Ca2AgSn (Amm2) by DFT (PBEsol) => formation energy per atom -0.5 eV per atom
CdGe3Cu2O6 (P4mm) by MACE-MPA-0 (machine-learned potential) (remark: doubtful: it includes the strain energy of another functional's geometry) => formation energy per atom -0.9 eV per atom
PbCdS2 (P3m1) by DFT (PBE) (remark: doubtful: it includes the strain energy of another functional's geometry) => formation energy per atom -0.5 eV per atom
PtCuAl (P3m1) by MACE-MPA-0 (machine-learned potential) => formation energy per atom -0.4 eV per atom
SeS (C2), C2 order with 100% unlike pairs by PBE+D3(BJ) => formation energy per atom 0.0 eV per atom
HgTl2Te4 (I-4) by DFT (PBEsol) => formation energy per atom -0.1 eV per atom
ZrCr3B2 (P6/mmm) by DFT (PBEsol) => formation energy per atom -0.3 eV per atom
GaAlN2 (Pmc21) by MACE-MPA-0 (machine-learned potential) => formation energy per atom -1.0 eV per atom
Ti2CN (Pmm2) by MACE-MPA-0 (machine-learned potential) => formation energy per atom -1.4 eV per atom
K2PdBr4 (potassium tetrabromopalladate(II)) (P4/mmm) by DFT (PBEsol) => formation energy per atom -1.3 eV per atom; vs measured: formation enthalpy = -1.389 eV/atom (298.15 K, National Bureau of Standards selected thermochemical value)
HgGeO3 (R32) by DFT (PBE) => formation energy per atom -0.9 eV per atom
LaAl2Ge2 (P-3m1) by TPSS => formation energy per atom -0.5 eV per atom
PdNi3Si4 (Pm) by DFT (PBEsol) => formation energy per atom -0.6 eV per atom
ZnPbSeTe (P3m1) by PW91 (remark: doubtful: it includes the strain energy of another functional's geometry) => formation energy per atom -0.4 eV per atom
cubic cobalt monogermanide by DFT (PBEsol) => formation energy per atom -0.3 eV per atom
LiIrAl2 (Fm-3m) by optB88-vdW (remark: doubtful: it includes the strain energy of another functional's geometry) => formation energy per atom -0.7 eV per atom